{"compound": "orthorhombic PdFeCoNi", "space_group": "Pmmm", "method": "PBE", "net magnetic moment [μB/atom]": 1.4, "experiment": "Fe0.25Co0.25Ni0.25Pd0.25 (alloy, Fm-3m): saturation moment per atom = 1.478 μB (magnetization isotherm at 50 K)"}
{"compound": "trigonal V2CN", "space_group": "P-3m1", "system": "spins ferromagnetic", "method": "LDA", "net magnetic moment [μB/atom]": 0.1}